[hybrid DFT (HSE06)] KLaS4 in No. 122: computed band gap = 3.21 eV
[r2SCAN+U] iron(II) pyroborate in No. 2: computed band gap = 2.87 eV; vs experiment: band gap 3.6 eV (absorption edge from diffuse reflectance)
[DFT (r2SCAN)] Bi2Fe2Al2O9 in Pbam: computed band gap = 1.69 eV
[hybrid DFT (HSE06)] AgHg2O2Cl in No. 180: computed band gap = 1.48 eV
[DFT (r2SCAN)] hafnium dioxide in No. 194: computed band gap = 1.31 eV; vs experiment: HfO2 (monoclinic, P21/c): band gap 5.7 eV
[r2SCAN+D3] zirconium nitride iodide in No. 14: computed band gap = 1.94 eV
[r2SCAN+rVV10] germanium monotelluride in No. 36: computed band gap = 0.60 eV; vs experiment: GeTe (amorphous): optical gap 0.7 eV (298 K, Tauc extrapolation, optical absorption)
[HSE06+D3] zinc selenogallate in No. 227: computed band gap = 1.46 eV; vs experiment: ZnGa2Se4 (phase not stated): band gap 2.2 eV (298 K, approximate)
[DFT (PBE)] ScTe2 in No. 205: computed band gap = 0.00 eV
[DFT (r2SCAN)] YbU2ON2 in No. 139: computed band gap = 0.00 eV
[hybrid DFT (HSE06)] Sr2Pb in No. 62: computed band gap = 0.26 eV
[hybrid DFT (HSE06)] ThCu2P2 in No. 164: computed band gap = 0.38 eV
[hybrid DFT (HSE06)] Lu2BeSe4 in No. 227: computed band gap = 1.02 eV
[DFT (PBE)] Li5Ti4Ni5Al6 in No. 119: computed band gap = 0.00 eV
[DFT (r2SCAN)] K2PtI2F2 in No. 71: computed band gap = 0.32 eV
[hybrid DFT (HSE06)] BaAl2Se2S2 in Cccm: computed band gap = 4.32 eV
[r2SCANh] RbK5Na4Lu14O26 in No. 6: computed band gap = 4.96 eV
[DFT (r2SCAN)] GdScTa2B6 in No. 6: computed band gap = 0.00 eV
[r2SCAN+U] Li2Ni3RuO8 in No. 12: computed band gap = 0.00 eV
[HSEsol] KLaSiS4 in No. 4: computed band gap = 3.59 eV
[r2SCAN+rVV10] LiMnP in Pnma: computed band gap = 0.65 eV
[DFT (r2SCAN)] Th2Ni3S2 in Cmcm: computed band gap = 0.00 eV
[HSEsol] Ag4MgSnTe4 in No. 166: computed band gap = 0.75 eV
[hybrid DFT (HSE06)] Tl2TiF6 in P-3m1: computed band gap = 5.12 eV
[DFT (r2SCAN)] BaPd(CO3)2 in No. 148: computed band gap = 1.68 eV
[hybrid DFT (HSE06)] Rb3LuO3 in No. 12: computed band gap = 3.46 eV
[HSEsol] Rb2LiAs7 in No. 8: computed band gap = 2.16 eV
[hybrid DFT (HSE06)] Rb2OsAs2 in No. 72: computed band gap = 0.00 eV
[r2SCAN+rVV10] W2Te3S in No. 8: computed band gap = 0.97 eV
[DFT (r2SCAN)] TiMn2Ni3Sb3 in No. 44: computed band gap = 0.00 eV
[DFT (r2SCAN)] ZnBe2N2 in No. 139: computed band gap = 2.22 eV
[DFT (r2SCAN)] RbNaCrN2 in No. 2: computed band gap = 0.77 eV